orthorhombic CuTaO2F2 (Cmcm) by r2SCAN+rVV10 => magnetic moment 0.00 μB/atom
1T-VS2 by r2SCAN => formation energy -1.02 eV atom⁻¹
tetragonal HgZnI4 (I-4) by r2SCAN, averaged at 300 K => avg. mh* 1.13 m_0
MgHgO2 (R-3m), temperature: 300, bands: hse06, carriers: holes, doping: 19 by r2SCAN's bands fitted to HSE06's (with spin-orbit coupling) => electronic band gap used (HSE06 hybrid functional, spin-orbit effects included) 3.17 eV
orthorhombic AgScS2 (Pbcn) by r2SCAN+rVV10 => formation energy -1.36 eV atom⁻¹
tetragonal CaNiCuP2 (I-4m2) by phonons alone in r2SCAN, at 300 K => r2SCAN electron mean free path at 300 K 13.8 nm
monoclinic HgCdS2 (C2/c) by r2SCAN+rVV10 => total (electronic + ionic) dielectric constant 14.5
tetragonal Tl2InTaS4 (I-42m) by r2SCAN+rVV10 => pressure derivative of the average refractive index (dn/dP) 68.06 10⁻³ per GPa, highest photoelastic stress coefficient 39.5 per TPa, maximum M2 (longitudinal acoustic mode) 279.65 10⁻¹⁵ s³/kg, largest Brillouin scattering figure of merit n⁷p²/ρv 3654.6 10⁻⁹ m² s/kg
CsLi4BrCl4 (Amm2) by HSE06 => computed Eg 5.90 eV
monoclinic K2Pt(CN)4 (P21/c) by HSE06 => total (electronic + ionic) dielectric constant 4.7
orthorhombic KBBr4 (Pnna) by r2SCAN => magnetic moment 0.00 μB/atom
beta-PbO2 (P42/mnm) by r2SCAN, for the best-conducting or the mean polarisation => threshold energy for interband transitions to give ε″ = 1 (most conductive or averaged polarisation) 0.52 eV
monoclinic V2MoO8 (Cm) by r2SCAN => volume 13.2 Å^3/atom; vs observed: V2MoO8 (Cmm2): volume = 13.18 Å³/atom (diffraction)
TiTcH3 (P4/nmm) by r2SCAN => formation energy -0.30 eV atom⁻¹
Y3H2S2 (R-3m) by r2SCAN => majority-minus-minority spin polarisation of the current 0.0 %
rhombohedral KSnSb (R3m) by r2SCAN+rVV10, averaged at 300 K => avg. mh* 0.34 m_0